According to DFT (r2SCAN), perovskite YCrO3 (-1% isotropic strain within the (100) plane) (remark: not the ground state) has a theoretical band-gap energy of 1.97 eV.
According to PBE+D3(BJ), ZrWS4 (P-6m2) (-1% biaxial strain in the (0001) plane) has a theoretical band-gap energy of 0.00 eV.
According to DFT (PBE), ordered Hf0.2Zr0.8N (C2/m, monoclinic) (using the HfTi4N5 cell parameters) has a theoretical band-gap energy of 0.00 eV.
According to PBE+D3, SrLaGaO4 (I4mm, tetragonal) (+0.75% isotropic strain within the (110) plane) has a theoretical band-gap energy of 3.34 eV.
When Ge2Sb2Te5 (P-3m1) is measured, the optical gap is 0.5 eV (hexagonal). According to LDA (VWN), hexagonal Ge2Sb2Te5 (P-3m1) has a theoretical band-gap energy of 0.34 eV.
Experiment gives Ba0.5Sr0.5TiO3 (alloy, Pm-3m) an optical gap of 3.05 eV (film, spin-coated at 5500 rpm on Si, annealed at 850 C, Tauc plot from reflectance). At the DFT (PBEsol) level, BaSrTi2O6 (I4mm, tetragonal) (remark: doubtful: the cell's symmetry or starting geometry may have kept it from a lower structure) shows a theoretical band-gap energy of 1.77 eV.
At the DFT (r2SCAN) level, AgCu2Sn (R-3m, rhombohedral) shows a theoretical band-gap energy of 0.00 eV.
In the lab, K (Im-3m) shows a band gap of 0 eV (a metal, no gap). According to r2SCAN+D3(BJ)+SOC, K (Im-3m) has a theoretical band-gap energy of 0.00 eV.
At the optB88-vdW level, ordered Sn0.25Ge0.75 (P-4m2, tetragonal) (+1% isotropic strain within the (100) plane) shows a theoretical band-gap energy of 0.00 eV.
At the BLYP+D3 level, NaMg4LaSb4 (P2/m, monoclinic) shows a theoretical band-gap energy of 0.62 eV.
Experimentally, Mg0.25Zn0.75O (alloy, wurtzite, P63mc) has a band gap of 3.8 eV (film, 300 K, optical absorption). At the DFT (r2SCAN) level, MgZn3O4 (P3m1) shows a theoretical band-gap energy of 1.67 eV.
In the lab, CsBe2BO3F2 (R32) shows an optical gap of 8.23 eV (UV absorption edge). According to r2SCAN+D3(BJ), CsBe2BO3F2 (R32) has a theoretical band-gap energy of 6.86 eV.
According to DFT (LDA), ordered Ta0.5Nb0.5N (Imm2, orthorhombic) has a theoretical band-gap energy of 0.39 eV.
At the DFT (LDA) level, MoHfCN (I-4m2, tetragonal) shows a theoretical band-gap energy of 0.00 eV.
In the lab, unstrained Mo2GaC (P63/mmc) shows a band gap of 0 eV (a metal, no gap). According to DFT (PBEsol), Mo2GaC MAX phase (P63/mmc) (+0.75% biaxial strain in the (0001) plane) has a theoretical band-gap energy of 0.00 eV.
According to HSE06@PBE, MgCdZn2O4 (P3m1, trigonal) (-1.5% isotropic strain within the (0001) plane) has a theoretical band-gap energy of 1.81 eV.
According to DFT (r2SCAN), SiWO5 (I4mm, tetragonal) has a theoretical band-gap energy of 1.99 eV.
According to LAK, MoCoB (Pnma) has a theoretical band-gap energy of 0.00 eV.
At the DFT (r2SCAN) level, O3-type NaCrS2 shows a theoretical band-gap energy of 1.75 eV.
According to DFT (PBEsol), Mn2Fe3Ni3 (Pmm2, orthorhombic) (remark: doubtful) has a theoretical band-gap energy of 0.00 eV.
At the DFT (LDA) level, TiRuPtAl (P4mm) shows a theoretical band-gap energy of 0.00 eV.
At the DFT (LDA) level, Zr2Nb3C2N3 (R3m) (-2% biaxial strain in the (11-20) plane) shows a theoretical band-gap energy of 0.00 eV.
At the DFT (r2SCAN) level, Cd3Be3S5Se (P3m1, trigonal) shows a theoretical band-gap energy of 2.13 eV.
According to DFT (PBE), FeNiB2 (Amm2) (-2.4% uniaxial strain along [010]) has a theoretical band-gap energy of 0.00 eV.
At the TPSS level, La2RuAlO6 (P4/mmm, tetragonal) shows a theoretical band-gap energy of 0.00 eV.
Measurements on unstrained RuP2 (Pnnm) find an optical gap of 0.8 eV (single crystal, 298 K, contains 0.85 wt% Sn from flux, optical absorption edge). According to AM05, RuP2 (Pnnm, orthorhombic) (using the RuAs2 cell parameters) has a theoretical band-gap energy of 0.50 eV.
According to hybrid DFT (HSE06), TiPtSe2Te2 (P-3m1) (at 3 GPa) has a theoretical band-gap energy of 0.00 eV.
According to DFT (r2SCAN), SnSi2O6 (C222) has a theoretical band-gap energy of 3.78 eV.
At the WC level, Li8ZrO6 (R-3, rhombohedral) shows a theoretical band-gap energy of 4.86 eV.
At the revTPSS level, HfCl3 (P63/mcm, hexagonal) (external pressure of 1 GPa) shows a theoretical band-gap energy of 0.00 eV.
According to DFT (PBEsol), Au3Pd2Cu2Al2 (P3m1, trigonal) (+1.5% axial strain along [0001] at fixed cross-section) has a theoretical band-gap energy of 0.00 eV.
According to DFT (r2SCAN), ordered Ge0.5Si0.5O2 (P-6m2, hexagonal) has a theoretical band-gap energy of 5.02 eV.